Calculated properties

crystal & space group & system & observed & theory & remark & result \\
\hline
YI$_3$ & - & sheet & - & DFT (PBE) & - & VBM depth below vacuum 6.62 eV \\
TiNb2TaSi4 & Pmm2 & +2% uniaxial strain along [100] & - & DFT (PBEsol) & - & maximum distance from Si to its first-shell neighbors 2.964 angstrom; strain averaged over the two transverse directions -1.079 % \\
AlRhCu2 & P4/mmm & - & - & DFT (PBE) & - & frequency of the lowest Γ-point optical mode (negative values denote imaginary frequencies) 156.9 cm-1 \\
Hf$_2$SrCaO$_6$ & P4/mmm, No. 123 & - & - & MACE-MPA-0+D3(BJ) (machine-learned potential) & - & frequency of the lowest Γ-point optical mode (negative values denote imaginary frequencies) -134.2 cm-1 \\
GaInS$_2$ & P$\bar{6}$m2, No. 187 & uniaxial strain ε = -1.5% along [0001] & - & DFT (LDA) & - & theoretical E$_g$^dir 0.714 eV \\
TiSrN$_2$ & P4/nmm, No. 129 & - & - & DFT (PBEsol) & doubtful & static relative permittivity 31.0 \\
rutile TaO$_2$ & P4$_2$/mnm, No. 136 & - & - & DFT (PBE) & - & density of states within about 0.2 eV of the Fermi energy 0.408 states/eV per atom \\
AlScN$_2$ & P3m1, No. 156 & - & - & PBE0 & - & theoretical E$_g$^dir 5.227 eV \\
GeSiCSn & R3m, No. 160 & uniaxial strain ε = -1% along [0001] & - & rSCAN & - & density of states within about 0.2 eV of the Fermi energy 0.022 states/eV per atom \\
MoCrN$_2$ & P$\bar{3}$m1, No. 164 & - & - & DFT (PBE) & - & density of states within about 0.2 eV of the Fermi energy 0.664 states/eV per atom; average v$_F$ 4.435 10⁵ m/s \\
AlGa$_3$N$_4$ & Pm, No. 6 & ε$_{biax}$ = -1.5% in the (001) plane & - & GFN1-xTB (tight binding) & - & energy difference ΔE with respect to the unstrained lattice 3.642 meV atom⁻¹; half-trace of the in-plane stress tensor (compression negative) -3.104 GPa \\
Al$_2$CuAg & P4mm, No. 99 & uniaxial strain ε = +3% along [100] & - & EAM (force field) & - & atomic volume 15.7 Å^3/atom \\
Cu4Ag2GaSn & Amm2 & +2% biaxial strain in the (010) plane, other dimensions held & - & DFT (PBEsol) & - & theoretical energy band gap 0.00 eV \\
ZrSSe & P3m1, No. 156 & uniaxial strain ε = +2.4% along [11$\bar{2}$0] & - & GFN1-xTB (tight binding) & doubtful: it relaxed to a cell whose proportions differ from the given one's by over 8% & energy difference ΔE with respect to the unstrained lattice 2.711 meV atom⁻¹; σ (uniaxial, tension positive) 1.558 GPa \\
NiCoO$_2$ & P2/m, No. 10 & - & - & DFT (PBEsol) & - & magnetization M 0.00 μ_B/atom \\
HfZrN2O & Cm & +3% biaxial strain in the (010) plane & - & mBJ & - & electron effective mass 2.27 mₑ \\
In$_2$Ag$_2$CsAs$_3$ & P$\bar{4}$m2, No. 115 & ε$_{biax}$ = -0.75% in the (001) plane & - & DFT (PBEsol) & - & frequency of the lowest Γ-point optical mode (negative values denote imaginary frequencies) -57.73 cm-1 \\
Co$_2$NF & P$\bar{4}$m2, No. 115 & pressure: 5 GPa & - & MACE-MPA-0 (machine-learned potential) & doubtful: it relaxed to a cell whose proportions differ from the given one's by over 8% & atomic volume 12.7 Å^3/atom \\
SnFe$_3$ & Fm$\bar{3}$m, No. 225 & ferromagnetic (110) sheets with alternating magnetization & SnFe3 (P63/mmc): volume 13.98 Å³/atom (diffraction) & DFT (PBE) & - & atomic volume 13.6 Å^3/atom \\
AgLiH$_2$O$_2$ & Pm, No. 6 & - & - & DFT (PBE) & - & atomic volume 11.4 Å^3/atom \\
MgZn2O3 & Cm & +2% biaxial strain in the (010) plane & MgZn2O3 (alloy, P63mc): band gap 3.99 eV (film, optical transmission) & HSE06@PBE & - & theoretical E$_g$^dir 2.991 eV \\
LaF3 & Pnma & -1% uniaxial strain along [100] & - & DFT (PBE) & doubtful & m$_h$* (harmonic average over directions) 7.432 mₑ \\
Ca$_3$Ag$_3$P$_2$Bi & P$\bar{6}$, No. 174 & - & - & DFT (PBE) & doubtful & polycrystalline shear modulus in the Voigt-Reuss-Hill approximation 31.79 GPa; aggregate Young's modulus Y (VRH) 80.63 GPa; c$_{11}$ 99.19 GPa; c$_{12}$ 36.94 GPa; c$_{13}$ 37.28 GPa; c$_{33}$ 100.7 GPa \\
polar orthorhombic ZrO$_2$ & - & uniaxial strain ε = +0.8% along [001] & - & DFT (PBE) & doubtful & electron effective mass 1.34 mₑ \\